## Tl2MgBr2Cl2 (space group I4/mmm)
DFT-PBEsol results
remark: without LO-TO splitting
highest phonon wavenumber at q = 0 (without LO–TO splitting): 314 cm^-1

## LiScSe2 (space group P3m1)
PET-OMat-S (machine-learned potential) results
remark: without LO-TO splitting
highest phonon wavenumber at q = 0 (without LO–TO splitting): 353 cm^-1

## V3Mo4 (space group R-3)
PET-OMAD-S (machine-learned potential) results
remark: without LO-TO splitting
highest phonon wavenumber at q = 0 (without LO–TO splitting): 293 cm^-1

## RhCu5Ir3 (space group Imm2)
MACE-MPA-0 (machine-learned potential) results
remark: without LO-TO splitting
highest phonon wavenumber at q = 0 (without LO–TO splitting): 199 cm^-1

## Mg2SiGeO6 (space group C2/m)
MACE-MPA-0 (machine-learned potential) results
remark: without LO-TO splitting
highest phonon wavenumber at q = 0 (without LO–TO splitting): 749 cm^-1

## Hf2Co2Ag (space group P4/mbm)
DFT-PBEsol results
remark: without LO-TO splitting
highest phonon wavenumber at q = 0 (without LO–TO splitting): 245 cm^-1

## NbNi4 (space group I4/m)
DFT-PBEsol results
remark: without LO-TO splitting
highest phonon wavenumber at q = 0 (without LO–TO splitting): 248 cm^-1

## CuAlO2 (space group R3m)
MACE-MPA-0 (machine-learned potential) results
remark: without LO-TO splitting
highest phonon wavenumber at q = 0 (without LO–TO splitting): 782 cm^-1
experiment: CuAlO2 (delafossite, R-3m): highest zone-centre phonon 767 cm⁻¹ (powder, Raman spectroscopy)

## MnIrCoGe (space group F-43m)
DFT-PBEsol results
remark: without LO-TO splitting
highest phonon wavenumber at q = 0 (without LO–TO splitting): 251 cm^-1

## Hf2Mn2N (space group Cmmm)
DFT-HSE06 results
remark: doubtful; without LO-TO splitting
highest phonon wavenumber at q = 0 (without LO–TO splitting): 509 cm^-1

## C36H30N4 (space group P-1), at 2 GPa
rVV10 results
remark: without LO-TO splitting
highest phonon wavenumber at q = 0 (without LO–TO splitting): 3181 cm^-1

## C2N2O6S2 (space group C2/c)
r2SCAN+D3(BJ) results
remark: without LO-TO splitting
highest phonon wavenumber at q = 0 (without LO–TO splitting): 1717 cm^-1